compound	space group	system	measured	theory	remark	result
21H-SiC	P3m1, #156	biaxially strained by -3% in the (0001) plane	unstrained SiC (hexagonal, P63mc): refractive index = 2.68 (single crystal, at 495.9 nm, 298 K); unstrained SiC (phase not stated): electronic permittivity = 6.52 (300 K), size of the birefringence = 0.043 (single crystal, at 589 nm)	DFT (r2SCAN)	-	lowest zone-centre optic mode frequency (negative when imaginary) 45.82 1/cm; average high-frequency dielectric constant 6.501; long-wavelength refractive index n<sub>∞</sub> averaged over polarisation directions 2.550; n<sub>e</sub> − n<sub>o</sub> 0.081
lithium niobate-type MgTiO<sub>3</sub>	-	uniaxial strain ∥ [1-100]: +2.25%, transverse dimensions constant	-	MGGAC	doubtful	m<sub>e</sub>* 2.00 m_e
tetragonal SrAgAsS<sub>4</sub>	I-4, #82	-	-	hybrid DFT (HSE06)	-	density 3.181 g cm⁻³; average nearest-neighbour interatomic distance 2.332 Å; length of lattice vector a 6.858 Å; lattice parameter c 8.849 Å; avg. NN distance at the Sr site (4 neighbors) 2.940 Å
YZn2Al	Cmcm	-	-	DFT (PBEsol)	-	formation energy per atom -0.4 eV/atom
In5Al3P4Sb4	R3m	-0.8% biaxial strain in the (0001) plane	-	DFT (r2SCAN)	-	length of lattice vector a 4.264 Å; lattice parameter c 84.80 Å; density 4.722 g cm⁻³; average nearest-neighbour interatomic distance 2.553 Å; shortest In–neighbor distance in the first coordination shell 2.543 Å; distance from indium to the furthest atom in its first coordination sphere 2.830 Å
In2Al2PSb3	P4mm	-	-	DFT (PBEsol)	-	DOS near E<sub>F</sub> (about ±0.2 eV) 0.453 states/eV per atom
chalcopyrite AgGaS2	I-42d	+1.6% biaxial strain in the (110) plane	unstrained AgGaS2 (I-42d): volume = 21.30 Å³/atom (diffraction)	PET-OMat-S (machine-learned potential)	-	volume per atom 23 Å³/atom
triclinic C<sub>6</sub>H<sub>3</sub>I<sub>2</sub>NTe<sub>3</sub>	P-1, #2	-	-	rVV10	-	DOS near E<sub>F</sub> (about ±0.4 eV) 0.137 states/eV per atom
O1-NiO<sub>2</sub>	P-3m1, #164	+3% uniaxial strain parallel to [0001]	-	LAK	-	computed VBM–CBM gap 1.7 eV
cubic FeIr<sub>3</sub>	Pm-3m, #221	biaxially strained by +0.75% in the (111) plane	-	DFT (PBEsol)	-	magnetization M 0.0 μB/atom
orthorhombic MoW<sub>3</sub>Te<sub>8</sub>	Imm2, #44	biaxially strained by +1% in the (010) plane	-	r²SCAN+rVV10	-	computed minimum direct energy gap 0.933 eV
tetragonal ZrSi<sub>3</sub>C<sub>2</sub>Ge<sub>2</sub>	P-4m2, #115	-	-	DFT (r2SCAN)	-	DOS near E<sub>F</sub> (about ±0.2 eV) 0.266 states/eV per atom
rhombohedral CdHg<sub>2</sub>Zn<sub>2</sub>Te<sub>5</sub>	R3m, #160	-	-	DFT (PBEsol)	-	single-crystal elastic constant C44 14.35 GPa; polycrystalline Poisson's ratio ν (Hill average) 0.333; longitudinal sound velocity v<sub>l</sub> (polycrystalline) 3.138 km/s; shear sound speed (polycrystalline) 1.570 km/s; elastic Debye temperature θ<sub>D</sub> 165.6 K
GeH2ClI	Pna21	-	-	r²SCAN0	-	computed VBM–CBM gap 5.6 eV
Zr3NbFe2	P4/mmm	on the lattice of Ti3NbFe2	-	DFT (PBEsol)	-	computed VBM–CBM gap 0.0 eV
Sn2ZrS4Te2	P-3m1	at 2 GPa	-	rev-vdW-DF2	-	DOS near E<sub>F</sub> (about ±0.2 eV) 0.392 states/eV per atom